- SnIn2Cu9 [P-3m1]: PET-OMat-S (machine-learned potential) elastic constant C44 27.13 GPa, Poisson's ratio (Hill average) 0.366, longitudinal speed of sound in a polycrystal 4.110 km/s, transverse speed of sound in a polycrystal 1.891 km/s, elastic Debye temperature 261.0 K
- BP (boron phosphide) [Fmm2]: r2SCAN meta-GGA computed smallest direct gap 1.018 eV; vs expt.: BP (F-43m): smallest direct gap 4.25 eV (film, photo- and electroreflectance)
- NiFe2 [I4/mmm], relaxed from Fmmm: WC formation energy -0.01 eV per atom
- ReSTe [R3m]: PBE+D3(BJ) (remark: without LO-TO splitting) highest zone-center phonon 379 cm⁻¹